First-principles data

CaTa4O11 (space group P6322) by HSE06 => κ_L along the highest-κ_L direction (BTE, HSE06, 300 K) 2.99 W/(m K)
orthorhombic Be2MgSe3 (space group Cmc21), temperature: 300 by r²SCAN => lattice contribution to the c-axis thermal conductivity at 300 K from Boltzmann transport theory at the r2SCAN level 20.40 W/(m K)
GaAl3O6 (space group R-3) by r²SCAN => crystallographic density D_x 4.66 g/cc, E_hull (compound itself excluded from the hull) 13 meV per atom, atomisation energy per atom 6.06 eV/atom
NiAs-type BaO (space group P63/mmc) by r²SCAN0 => ε_inf 3.73, min ω_opt(Γ) 81 cm⁻¹, highest Γ-point phonon frequency including LO–TO splitting 448 cm⁻¹ [experiment: BaO (Fm-3m): electronic permittivity = 3.83]
triclinic ZrHf3O (space group P-1) by r²SCAN => cell volume per atom 18.5 A^3/atom
rhombohedral C5N4 (space group R3c) by HSE06 => calculated energy gap 7.71 eV
rhombohedral BiLa3S6 (space group R-3) by perturbation theory (r²SCAN) => ion-clamped dielectric constant passed to AMSET 6.2
orthorhombic Gd3SbO7 (space group Cmcm) by Meep, on r²SCAN with the gap of HSE06 => 193 nm extinction ratio as a wire-grid polarizer 11.4 dB, wire grid polarizer transmission (193 nm) 46 %
orthorhombic AlCdON (space group Pca21) by r²SCAN => EPC constant λ at an n-type doping level of 0.05 electrons/atom (r2SCAN) 0.374, logarithmic average phonon frequency ω_log at a doping of 0.05 electrons per atom in r2SCAN 19.8 meV, anisotropic T_c at a doping of 0.05 electrons per atom (r2SCAN) 0.6 K, T_c at 0.05 e/atom electron doping (r2SCAN) 0.5 K
Ca3Mo2O7 (space group Cmc21) by Meep, on r²SCAN with the gap of HSE06 => 248 nm extinction ratio as a wire-grid polarizer 9.0 dB, wire grid polarizer transmission (248 nm) 71 %
orthorhombic PdZr3C (space group Cmcm), temperature: 300, mass of: C, mass: 36.0 by Boltzmann equation in the hybrid HSE06, with C's mass set to 36 (remark: without scattering by electrons; metallic, and in good metals electrons carry most of the heat; the lattice part leaves out scattering by electrons, so may be too high) => lattice thermal conductivity along the b axis at 300 K from the Boltzmann transport equation in HSE06 with the atomic mass of one element changed 4.22 W/(m K), HSE06 phonon thermal conductivity in the c direction at 300 K from the Boltzmann transport equation with the mass of one atomic species changed 7.01 W/(m K)
monoclinic Cr2MnS4 (space group C2/m) by time-dependent r²SCAN => main peak position of the TDDFT energy-loss function 21.8 eV
orthorhombic CeBa3S7 (space group Imm2) by strained cells' stresses (r²SCAN+rVV10) => longitudinal modulus C_L as entered in AMSET 79 GPa
hexagonal SrSb (space group P-62m) by Boltzmann equation in r²SCAN (remark: without scattering by electrons) => anisotropy factor κ_lat(max)/κ_lat(min) at T = 300 K from the BTE with the r2SCAN meta-GGA 1.12, lowest directional κ_L at 300 K (r2SCAN, phonon BTE) 2.45 W/(m K), lattice thermal conductivity (κ_xx + κ_yy + κ_zz)/3 at 300 K in r2SCAN 2.55 W/(m K)
CaB2O4(I) by DD-r²SCANH => DD-r²SCANH E_g(min. direct) − E_g(fundamental) 0.11 eV
Ti2AlSi3 (space group Amm2), (113) surface by r²SCAN+rVV10 => surface energy γ 1.93 J/m2
cubic TiC2O6 (space group Pa-3) by HSE06 => calculated energy gap 3.86 eV
orthorhombic GaCl2 (space group Pnna) by r²SCANh => calculated direct gap E_g^dir 4.95 eV, calculated band gap with SOC 4.94 eV, crystallographic density D_x 2.79 g/cc, E_hull (compound itself excluded from the hull) 32 meV per atom [experiment: density = 2.74 g/cm³]
beta-CdP2 (space group P43212) by r²SCAN => percentage of the positive CTE contribution offset by negative-Grüneisen modes at 300 K (r2SCAN) 6 %, fully quasi-harmonic mean linear thermal expansivity at T = 300 K computed with r2SCAN 6.9 ×10⁻⁶ K⁻¹, highest linear thermal expansivity over all directions at 300 K from r2SCAN 7.3 ×10⁻⁶ K⁻¹, minimum eigenvalue of the thermal expansion tensor at T = 300 K calculated with r2SCAN 5.8 ×10⁻⁶ K⁻¹, coefficient of linear thermal expansion α along the lowest-expansion axis (300 K, r²SCAN) 5.8 ×10⁻⁶ K⁻¹
rhombohedral Al4Ag3 (space group R-3m) by r²SCAN => magnetization M 0.00 μB per atom
monoclinic Bi2AgSe3Cl (space group P21/m) by strained cells' levels (r²SCAN, without spin-orbit coupling) => electron DP constant 1.8 eV
dolomite (CaMgC2O6) by r²SCAN+rVV10 => cell volume per atom 10.5 A^3/atom [experiment: volume = 10.65 Å³/atom (diffraction)]
tetragonal NbTa3Se2 (space group P4mm) by r²SCAN, intrinsic part, bands filled at 300 K => collinear spin Hall conductivity from r2SCAN with spins parallel to the spin current 592 ħ/e S/cm, spin Hall conductivity (r2SCAN) -595 ħ/e S/cm
BaMg2Cl6 (space group P-31m), (10-11) surface by r²SCAN => surface energy γ 0.25 J/m2
tetragonal TlHgLi2 (space group P4/mmm), (114) face by r²SCAN+rVV10 => WF 3.34 eV
Nb5Si3B (space group P63/mcm) by r²SCAN => cell volume per atom 14.8 A^3/atom
orthorhombic Al4CO4 (space group Cmc21), (010) face by r²SCAN+rVV10 => surface energy γ 1.60 J/m2
orthorhombic AlGaMgS4 (space group Pnma) by Meep, on r²SCAN with the gap of HSE06 => 193 nm extinction ratio as a wire-grid polarizer 34.7 dB, wire grid polarizer transmission (193 nm) 15 %
triclinic SnZr3O8 (space group P1), (111) face by r²SCAN => surface energy γ 1.39 J/m2
tetragonal PtRb3O4 (space group I4/mmm), (001) face by r²SCAN => surface energy γ 0.34 J/m2
Sc2ZnS4 thiospinel by r²SCAN => max. principal κ_L (300 K, BTE, r2SCAN) 9.07 W/(m K), r2SCAN gain in phonon thermal conductivity at 300 K with all elements monoisotopic 0.79 %
triclinic CuGeF6 (space group P-1) by r²SCAN => bulk modulus K 37 GPa